Computed values

According to PET-OMAD-S (machine-learned potential), trigonal TaNbSi2C4 in P3m1 (1:1 superlattice) has a formation enthalpy of 0.1 eV atom⁻¹. At the SevenNet-l3i5 (machine-learned potential) level, monoclinic HfZrSiGeO8 in P2 (2:2 superlattice) shows a cell volume per atom of 10 Å^3/atom. According to GLLB-SC, 2H-WSe2 has a mh* (harmonic average over directions) of 0.862 m_e. When WSe2 (1H monolayer, P63/mmc) is measured, the hole mass is 0.4 m_e (monolayer, doped, scanning SET compressibility). At the LDA level, a sheet of BiSbSeTe2 (two layers, parallel, Te over Sb) (remark: doubtful) shows an electron affinity of 4.7 eV. According to PET-OMAD-S+D3(BJ) (machine-learned potential), MgZnSi2S6 in P1 (1 + 1 superlattice) has a Debye temperature from elastic wave velocities of 304.6 K. At the PBEsol0 level, 2H-CuScO2 in P63/mmc shows a calculated band gap of 4.1 eV. In experiments on CuScO2 (phase not stated), the optical gap is 3.3 eV. At the PBE+D3(BJ) level, a sheet of Bi2Se2Te (parallel-stacked bilayer, Se on top of Te) shows an electron affinity of 4.8 eV. According to PBE+D3(BJ), a sheet of SnS2 (untwisted bilayer, S over a subsurface S site of the other layer) has a lattice parameter along the a axis of 3.660 angstrom, an average nearest-neighbor distance of 2.580 angstrom, a thickness d from the bottommost to the topmost atom of 8.790 angstrom and a spacing d between monolayer centers in the bilayer of 5.826 angstrom. According to vdW-DF-cx, AlW2 in Fmmm (remark: doubtful: it includes the strain energy of another functional's geometry) has a formation enthalpy of 0.0 eV atom⁻¹. At the r²SCAN+D3(BJ)-ATM level, a sheet of InGaSTe (two layers, turned 180°, S over Ga) (remark: doubtful) shows an electron affinity of 3.5 eV. At the LDA level, tetragonal ordered AlSb0.5As0.5 in P-4m2 (2:2 superlattice) shows a cell volume per atom of 25 Å^3/atom. According to HSE06@PBE, a sheet of In2SeS has a calculated band gap of 2.5 eV. According to LDA, a sheet of MoSTe has a formation enthalpy of -0.6 eV atom⁻¹. According to PBE, Ga4Sb3As in Cm has an average bond length from Ga to its 4 closest atoms of 2.643 angstrom. At the revPBE level, monoclinic MgSiO3 in C2/m shows a cell volume per atom of 10 Å^3/atom. Measurements on MgSiO3 (Pbca) find a volume of 10.40 Å³/atom (diffraction). At the PET-OMat-S (machine-learned potential) level, hexagonal SrEuTl4 in P-6m2 (1:1 superlattice) shows a cell volume per atom of 32 Å^3/atom. According to r2SCAN, orthorhombic Fe2PtB3 in Cmcm (remark: not the ground state) has a magnetization M of 0.5 μ_B/atom. At the r2SCAN level, orthorhombic MgCdHgTe3 in Imm2 shows a mh* (harmonic average over directions) of 0.228 m_e. According to vdW-DF2, orthorhombic ordered Hf0.5Ti0.5Ge in Amm2 (remark: doubtful: this method may have relaxed the cell to another structure than the given one) has a cell volume per atom of 19 Å^3/atom. At the PET-OMat-S (machine-learned potential) level, ScGaAlN3 in I4mm shows a cell volume per atom of 10 Å^3/atom. According to PBEsol, tetragonal BaPbHfSnO6 in P4mm (1:1 superlattice) has a formation enthalpy of -2.5 eV atom⁻¹. At the PBE level, a sheet of ZrSSe (bilayer, 180° twist, S on top of S) shows a calculated band gap of 0.6 eV. According to PET-MAD-S 1.6+D3(BJ) (machine-learned potential), MgCdZn2S3Te in Pmm2 (2 + 2 superlattice) has a cell volume per atom of 23 Å^3/atom. According to MACE-MPA-0 (machine-learned potential), tetragonal Pt2NiPdSi2 in P-4m2 (1:1 superlattice) has a polycrystalline shear modulus in the Voigt-Reuss-Hill approximation of 50.42 GPa, an E_VRH of 137.7 GPa, a Poisson's ratio (Hill) of 0.365, a longitudinal acoustic velocity (polycrystalline average) of 4.579 km s⁻¹, a S-wave velocity of the polycrystalline material of 2.108 km s⁻¹ and a Debye temperature from elastic wave velocities of 287.3 K.